First-principles data

PBEsol gives Ni3PdTi4 (space group Cm) a DOS near EF (about ±0.4 eV) of 1.065 states/eV per atom.

PBEsol predicts that a substitutional Hf impurity at the Y site (next to 3 Si and 3 Te) in rhombohedral Y8Si3PTe4 (space group No. 166) (1 of 16 replaced) has a length of lattice vector a of 8.246 Å, a cell parameter along the c axis of 20.85 Å, a mean distance between the dopant and its 6 nearest neighbours of 2.859 Å and a volumetric strain based on volume per atom of -1.435 %.

r²SCAN gives a substitutional Si impurity at the Ge site in tetragonal NiPtTi2Ge2 (space group No. 115) (1 of 8 replaced) a length of lattice vector a of 4.065 Å, a cell parameter along the c axis of 5.849 Å, a mean distance between the dopant and its 10 nearest neighbours of 2.718 Å and a volumetric strain based on volume per atom of -0.520 %.

MACE-MPA-0 (machine-learned potential) gives ThSi2-type uranium disilicide a ΔEf of -0.31 eV atom⁻¹. In the lab, it shows a formation enthalpy of -131 kJ/mol (direct-reaction calorimetry).

HSEsol predicts that the rock-salt strontium polonide(110) surface (film 11.9 angstroms in thickness) has an electron affinity of 2.78 eV.

HSE06 gives the (100) surface of IrF4 (space group Fdd2) (7.0 Å film) (remark: doubtful: it includes the strain energy of another functional's geometry) a surface energy of 0.68 J m⁻².

r2SCAN+rVV10+SOC gives a substitutional Pb impurity at the In site in tetragonal InZn2AuLa (space group No. 119) (1 of 5 replaced) a DOS near EF (about ±0.4 eV) of 0.554 states/eV per atom.

PET-OMat-S (machine-learned potential) predicts that orthorhombic Cr5Ta (space group No. 65) has a ΔEf of 0.06 eV atom⁻¹.

MACE-MPA-0 (machine-learned potential) predicts that Zr2Ru3PdSi3 (space group Amm2) has a cell volume per atom of 15.4 Å^3/atom.

HSE06 gives D03-ordered CoFe3 a magnetic moment of 2.49 μB/atom. When CoFe3 (phase not stated) is measured, the saturation moment per atom is 2.5 μB (approximate peak value of Fe-Co alloys near this composition).

HSE06+D3(BJ) gives As substituting for Se (site 2 of 6) in Mo4SSe6Te (space group P3m1) (1 in 24) a calculated highest occupied to lowest unoccupied eigenvalue gap of 0.000 eV.

PBEsol gives P substituting for As in a sheet of GeAsSe (1 in 12) an energy of substitution of 0.05 eV.

r2SCAN+rVV10 gives Au substituting for Co (next to 6 Co, 2 Pd and 4 Pt) in Co5Pt2Pd (space group I4/mmm) (1 in 20) a DOS near EF (about ±0.4 eV) of 0.800 states/eV per atom, a degree of spin polarisation around EF of -67.35 % and a maximum local spin moment of 2.177 μB.

HSE06 predicts that the (100) surface of NaLaTiO4 (space group P4/nmm) (3.7 Å film) has a calculated minimum direct band gap of 5.244 eV.

r2SCAN-L predicts that monoclinic ordered TiTa0.5Nb0.5Se4 (space group No. 8) (remark: doubtful: it includes the strain energy of another functional's geometry) has a ΔEf of -0.82 eV atom⁻¹.

PET-MAD-S 1.6 (machine-learned potential) gives a substitutional Be impurity at the Mg site in NaCl-type magnesium selenide (1 of 27 replaced) an energy of substitution of 2.31 eV.